{"compound": "sodium perrhenate", "space_group": "#63", "method": "r2SCAN+rVV10", "volume [Å³ per atom]": 15.6}
{"compound": "Re2MnB2", "space_group": "#71", "method": "r2SCAN", "volume [Å³ per atom]": 10.1}
{"compound": "Cs2TeF6", "space_group": "P-3m1", "method": "r2SCAN", "volume [Å³ per atom]": 20.2}
{"compound": "YVO3", "space_group": "#62", "method": "r2SCAN", "volume [Å³ per atom]": 11.2, "measured": "volume = 11.14 Å³/atom (diffraction)"}